Simulation summary

Cs2 Li1 Na1 Se1 Te1 in I2₁2₁2₁, #24 by DFT (PBEsol) => conduction-band effective mass 0.24 m_0
S4 Te2 Zr3 in P-3m1, #164, (0001) plane strained biaxially by +1% by r²SCAN+rVV10 => lowest zone-center optical phonon frequency (negative if imaginary) 19.32 cm^-1
Nb4V2CN5 in P3m1 by DFT (r2SCAN) => mean density of states in a window of roughly ±0.4 eV centred on EF 0.328 states/eV per atom
Ga1 Hf1 Rh1 Ru1 in F-43m, #216, (001) plane strained biaxially by +3% by DFT (PBEsol) (remark: without LO-TO splitting) => highest optical phonon frequency at Γ 218 cm^-1
potassium pentafluoroaluminate in P4/mmm, #123 by r²SCANh => volume per atom 16.0 Å³/atom; vs lab value: volume 16.45 Å³/atom (diffraction)
Nb6RuAlC4 in P-6m2 by DFT (PBEsol) => single-crystal elastic constant C33 402.1 GPa, single-crystal elastic constant C44 55.21 GPa, VRH Poisson's ratio 0.321, polycrystalline longitudinal sound velocity 6.814 km s⁻¹, shear sound speed (polycrystalline) 3.502 km s⁻¹, ΘD (elastic) 496.7 K
Sc3SbBi2 in P-3m1 by OFR2 => mean density of states in a window of roughly ±0.2 eV centred on EF 0.169 states/eV per atom
In1 O3 Sb1 in R3m, #160 by LAK (remark: doubtful) => hole effective mass (harmonic mean over directions) 2.031 m_0
CsRb3K2As2 in P3m1, +2% uniaxial strain along [0001], other dimensions held by DFT (r2SCAN) => strain energy 1.195 meV/atom, σ (uniaxial, tension positive) 0.437 GPa
Cu2 Hf1 Sc3 in P4/mmm, #123 by PBEsol+SOC => mean density of states in a window of roughly ±0.2 eV centred on EF 0.950 states/eV per atom
Al1 Ba1 Ca1 Cu1 in R3m, #160 by DFT (r2SCAN) => heat of formation -0.13 eV atom⁻¹
La2 Na1 O2 S4 Ta1 in P1, #1 by r²SCAN+D3(BJ)-ATM (remark: doubtful: it includes the strain energy of another functional's geometry) => heat of formation -2.43 eV atom⁻¹
Ge1 La2 Ni3 in P-6m2, #187 by DFT-LDA => heat of formation -0.50 eV atom⁻¹
As1 Ba1 Br1 Mg1 in P4/nmm, #129, (110) plane strained biaxially by -2% by DFT (r2SCAN) => lowest zone-center optical phonon frequency (negative if imaginary) 46.53 cm^-1, average electronic part of the relative permittivity 6.269, static refractive index n(0) averaged over directions 2.504
hexagonal zirconium monoxide, sheared by +1.8% between the [0001] and [1-100] axes by DFT-LDA => mean density of states in a window of roughly ±0.2 eV centred on EF 0.058 states/eV per atom, strain energy 1.890 meV/atom, shearing stress 2.724 GPa
Cu2 Ni1 in P-3m1, #164 by WC => theoretical bandgap energy 0.00 eV